Calculated properties

Formula & Space group & System & Functional & Remark & Result & experimental value \\
\hline
Ga7P2N4Sb & R3m, #160 & - & LDA & doubtful: it includes the strain energy of another functional's geometry & heat of formation -0.30 eV per atom & - \\
Ir3SmB & Pm-3m, #221 & -0.75% biaxial strain in the (001) plane & PET-OMat-S (machine-learned potential) & - & volume per atom 15.3 Å3/atom & - \\
GaNa2I3 & C2/m, #12 & C2/m order & r2SCAN & doubtful & hole effective mass m_h* harmonically averaged over directions 1.504 m_0 & - \\
Se2S & C2 & - & rev-vdW-DF2 & doubtful: it relaxed to a cell whose proportions differ from the given one's by over 8% & hole effective mass m_h* harmonically averaged over directions 0.349 m_0; Hill shear modulus 14.00 GPa; E_VRH 34.74 GPa; Poisson's ratio (Hill) 0.241 & - \\
LiNaTa2Se6 & Amm2 & - & PBEsol & - & volume per atom 32.5 Å3/atom & - \\
L12 CuAu3 & - & +2% biaxial strain in the (110) plane, other dimensions held & PBEsol & - & energy difference ΔE with respect to the unstrained lattice 12.56 meV per atom; ⟨σ_∥⟩ (tension positive) 6.297 GPa & - \\
GaIn5Sb5As & P3m1, #156 & - & PET-OMAD-S (machine-learned potential) & - & elastic stiffness coefficient c44 19.45 GPa; Poisson's ratio (Hill) 0.289; calculated Vickers hardness (empirical relation) 3.322 GPa; polycrystalline P-wave velocity 3.620 km s⁻¹; aggregate shear-wave velocity V_S 1.973 km s⁻¹; elastic Debye temperature θ_D 205.3 K & - \\
alpha-Ta2C & P-3m1 & +3.38% shear strain between [1-100] and [0001] & HSE06 & doubtful: the k-mesh, or the interpolation on it, may be too coarse & density of electronic states g(E) within roughly 0.2 eV on either side of the Fermi level 0.179 states/eV per atom & - \\
Fe2K6O5 & Cm, #8 & - & r2SCAN & - & unit-cell parameter a 6.908 Å; cell length b 11.31 Å; unit-cell parameter c 6.622 Å; density ρ 2.744 g/cm3; mean nearest-neighbour distance 2.222 Å; conventional-cell β 94.39 degrees & - \\
tetragonal TiBaO3 & - & - & MACE-MPA-0 (machine-learned potential) & - & heat of formation -3.23 eV per atom & formation enthalpy -1659.8 kJ/mol (298 K) \\
ZnCd4STeSe3 & C2, #5 & +0.8% uniaxial strain along [010] & PET-OMAD-S (machine-learned potential) & - & energy difference ΔE with respect to the unstrained lattice 0.137 meV per atom; uniaxial stress (+ tensile, − compressive) 0.211 GPa & - \\
CsSe3 & P-1, #2 & - & EV93 & - & conduction-band effective mass 1.19 m_0 & - \\
C12H4I4O2S4 & P-1, #2 & +1% biaxial strain in the (100) plane & optPBE-vdW & - & volume per atom 18.0 Å3/atom & unstrained C12H4I4O2S4 (P-1): volume 17.76 Å³/atom (300 K, diffraction) \\
CuCd6 & R-3, #148 & - & r2SCAN & - & B_0 52 GPa & - \\
Tl2H4AsPO8 & C2 & - & PBEsol & - & volume per atom 13.4 Å3/atom & - \\
NiMn2PdPt2Ru2 & C2/m, #12 & - & r2SCAN & doubtful & computed VBM–CBM gap 0.00 eV & - \\